* K2TaSbO6 (Fm-3m): r²SCAN static k value 19.0
* petedunnite (CaZnSi2O6): r²SCAN+rVV10 static k value 9.0
* RbBiSe2 (R-3m, #166): r²SCAN+rVV10 static k value 35.3
* CsBa2GeS4Cl (P21/c, #14): r²SCAN+rVV10 static k value 9.6
* MgThO3 (Pnma): r²SCAN static k value 27.6
* BeAl2Po4 (I-4): r²SCAN+rVV10 static k value 11.2
* Li3InTe2I2 (R-3m, #166): r²SCAN+rVV10 static k value 23.3
* SnB2O3F2 (P3, #143): r²SCAN+rVV10 static k value 14.1
* LiMgVO4 (I212121, #24): r²SCAN static k value 8.0; vs experimental value: LiMgVO4 (Cmcm): static permittivity 9.1 (microwave dielectric measurement)
* ZnBe(SeCN)4 (P21): r²SCAN static k value 4.0
* Sr3Ru(CN)4 (Cm, #8): r²SCAN+rVV10 static k value 15.1
* Ra2SrBr6 (I4/mmm, #139): r²SCAN+rVV10 static k value 7.3
* Ge3Br4Cl2 (P-1, #2): r²SCAN+rVV10 static k value 50.8
* BiP3O9 (P21/c): r²SCAN static k value 10.6
* CaBeC (Pnma): r²SCAN+rVV10 static k value 21.6
* Rb3Nb3O6(BO3)2 (P31m, #157): r²SCAN static k value 19.1
* NaSeO2F (Cc): r²SCAN static k value 7.4
* WO3 (Cmcm, #63): r²SCAN+rVV10 static k value 74.2; vs experimental value: WO3 (P21/c): static permittivity 300
* BiSeCl (C2/m): r²SCAN+D4 static k value 28.5
* Cs2YCuBr6 (Fm-3m): r²SCAN static k value 19.3
* RbSnBr3 (R3c): r²SCAN+rVV10 static k value 18.1
* TlAcTe2 (P63/mmc, #194): r²SCAN+rVV10 static k value 18.0
* NaOH (P21, #4): r²SCAN static k value 6.7
* YBiNb2O8 (C2, #5): r²SCAN static k value 33.3
* RhNbO4 (I41md, #109): r²SCAN+rVV10 static k value 36.9
* La2SnS4 (Cc): r²SCAN+rVV10 static k value 41.6
* CsKSn2O3 (Cm): r²SCAN static k value 9.3
* LuCuTeSe (P3m1, #156): r²SCAN static k value 16.7
* Cs2ZrSnTe4 (C2/c, #15): r²SCAN+rVV10 static k value 15.4
* Lu2OSI2 (P21/m, #11): r²SCAN+D4 static k value 9.0
* LuCuTe2 (P2/m, #10): r²SCAN+rVV10 static k value 17.8
* CsYMo2O8 (P2/c, #13): HSE06 static k value 10.7